Calculated properties

| formula | space group | system | method | remark | calculated band gap E_g [eV] | experimental value |
|---|---|---|---|---|---|---|
| ordered GaSe0.5S0.5 | P3m1 | atomically thin sheet, 1L | r2SCAN+D4 | - | 2.70 | - |
| ordered Ta0.5Nb0.5P | Cm | - | HSE06 | - | 0.00 | - |
| ordered Cd0.5Hg0.5Te | - | slab cut parallel to the (11-20) plane, approx. thickness: 7 Å, orientation: {110} (parent cubic basis), substitution: S for outermost Te | HSE06@PBE | - | 1.11 | - |
| BrI2Rb3 | P4/mmm | (110) surface plane, 12.1 Å slab | HSE06@PBE | - | 4.32 | - |
| BiCs5Sb2Sr2 | I4mm | (100) surface plane, 12.0 Å slab | PBEsol | doubtful: the gap is so narrow that the bands may be crossed or inverted | 0.13 | - |
| ZrRuP | Pnma | - | LDA | - | 0.00 | band gap = 0 eV (C37, a metal, no gap) |
| ε-Au3In | - | (100) surface plane, 9.4 Å slab | revPBE+D3 | - | 0.00 | - |
| CuInO2 | P3m1 | (11-20) surface plane, 5.2 Å slab | PBEsol | - | 0.00 | - |
| CoMo2S4 | C2/m | (110) surface plane, 9.2 Å slab | PBE | - | 0.00 | - |
| SSeZr | P3m1 | atomically thin sheet, 4-layer slab | HSE06 | - | 1.03 | SSeZr (P-3m1): band gap = 1.46 eV (single crystal, n-type, approximate) |
| W2SSe3 | P21/m | - | HSE06@PBE | - | 1.26 | - |
| cubic BaSnO3 | Pm-3m | - | HSE06@PBE | - | 2.57 | band gap = 2.99 eV (cubic perovskite, single crystal, 297 K, indirect, optical transmission) |
| open-framework Si (Si24) | - | (001) surface plane, H-passivated thin film, t = 6.4 Å | r2SCAN | - | 0.97 | bulk Si (Si24, Cmcm): band gap = 1.35 eV (quasi-direct) |
| Al6As3P2Sb | Cm | (010) surface plane, 18.2 Å slab | HSE06@PBE | - | 1.98 | - |
| BiSSbTe2 | Cm | - | GW (G0W0@PBE) | - | 0.21 | - |
| FeSi-type RuSi | P213 | (001) surface plane, 7.1 Å slab | LDA | - | 0.00 | bulk RuSi (P213): band gap = 0.31 eV (activated resistivity) |
| N2Zr3 | R-3c | - | r2SCAN | - | 0.00 | - |
| ordered MgGe0.5Si0.5N2 | Pc | - | HSE06@PBE | - | 4.85 | - |
| TiNbCN | R3m | (11-20) surface, 9.3 Å film | optB86b-vdW | - | 0.00 | - |
| ordered Al0.5In0.5Sb0.75As0.25 | Cmm2 | - | r2SCAN | - | 0.59 | - |
| ordered Hf0.5Ti0.5AsBr | Pm | atomically thin sheet, 1L | LDA | - | 1.20 | - |
| InN4Sc2Y | I4/mmm | (100) surface plane, 11.6 Å slab | r2SCAN | - | 1.35 | - |
| t-HfO2 | - | - | HSE06@PBE | - | 6.43 | HfO2 (monoclinic, P21/c): band gap = 5.7 eV |
| HfK2S6Sb2 | P-3 | (10-10) surface plane, 17.6 Å slab | B3LYP+D3(BJ) | - | 2.70 | - |